We ran r2SCAN meta-GGA on orthorhombic MgTi$_{3}$N$_{4}$ (space group Cmmm) and found that its volume is 9.6 Å³/atom. When orthorhombic BaAu$_{4}$ (space group Cmcm) is calculated with DFT (PBE), the volume is 25.0 Å³/atom. When Li2Ge3SiTe5 (space group P3m1) is calculated with r2SCAN+rVV10, the volume is 24.9 Å³/atom. We ran r2SCAN+rVV10 on monoclinic Pb$_{5}$O$_{3}$(CO$_{3}$)$_{2}$ (space group P2$_{1}$/c) and found that its volume is 17.5 Å³/atom. We ran r2SCAN+rVV10 on ReCuAl (space group P4/nmm) and found that its volume is 13.1 Å³/atom. We ran optB86b-vdW on CaSnI4 (space group Pmm2) and found that its volume is 41.0 Å³/atom. When trigonal AlBS$_{3}$ (space group P$\bar{3}$1m) is calculated with r2SCAN+D4, the volume is 17.6 Å³/atom. We ran r2SCAN meta-GGA on MgBe2V2O8 (space group P-3) and found that its volume is 11.1 Å³/atom. When rhombohedral CoMoN$_{2}$ (space group R3m) is calculated with r2SCAN meta-GGA, the volume is 10.2 Å³/atom. When tetragonal UW$_{4}$C$_{4}$ (space group P4/m) is calculated with r2SCAN meta-GGA, the volume is 12.3 Å³/atom. We ran DFT (PBEsol) on Li2InPb (space group Fm-3m) and found that its volume is 20.1 Å³/atom. We ran rev-vdW-DF2 on cubic ordered K$_{0.25}$Na$_{0.75}$H (space group Pm$\bar{3}$m) and found that its volume is 16.4 Å³/atom. When Nb2O8ScTb (space group C2, #5) is calculated with DFT (PBEsol), the volume is 11.5 Å³/atom. We ran HSE06 hybrid DFT on orthorhombic ordered CuGaSe$_{1.5}$S$_{0.5}$ (space group Fmm2) and found that its volume is 21.3 Å³/atom. When monoclinic Li$_{11}$Ta$_{3}$O$_{9}$F$_{4}$ (space group Cm) is calculated with r2SCAN+rVV10, the volume is 9.1 Å³/atom. We ran r2SCAN meta-GGA on rhombohedral Ac$_{2}$BiPo (space group R$\bar{3}$m) and found that its volume is 40.8 Å³/atom. When orthorhombic Rb$_{2}$Na$_{3}$(CN$_{2}$)$_{2}$(N$_{3}$) (space group Fmmm) is calculated with r2SCAN meta-GGA, the volume is 15.0 Å³/atom. We ran r2SCAN meta-GGA on cubic TlNdS$_{2}$ (space group Fd$\bar{3}$m) and found that its volume is 27.9 Å³/atom. As measured, YNbO4 (C2/c) has a volume of 12.22 Å³/atom (diffraction). When monoclinic YNbO$_{4}$ is calculated with r2SCAN meta-GGA, the volume is 12.3 Å³/atom. We ran r2SCAN meta-GGA on monoclinic ordered Li$_{2}$GeI$_{3.5}$Br$_{0.5}$ (space group Pm) (spin polarization neglected) and found that its volume is 31.4 Å³/atom. When tetragonal Li$_{3}$AgAl$_{4}$Te$_{8}$ (space group P$\bar{4}$) is calculated with r2SCAN meta-GGA, the volume is 30.3 Å³/atom. When K3Ca2SbO6 (space group C2/m) is calculated with r2SCAN meta-GGA, the volume is 15.1 Å³/atom. We ran r2SCAN meta-GGA on cubic CaCr$_{2}$Al$_{20}$ (space group Fd$\bar{3}$m) and found that its volume is 16.2 Å³/atom. In the lab, NbS2Cl2 (C2/m) shows a volume of 21.90 Å³/atom (diffraction). We ran r2SCAN meta-GGA on monoclinic NbS$_{2}$Cl$_{2}$ (space group C2/m) and found that its volume is 23.1 Å³/atom.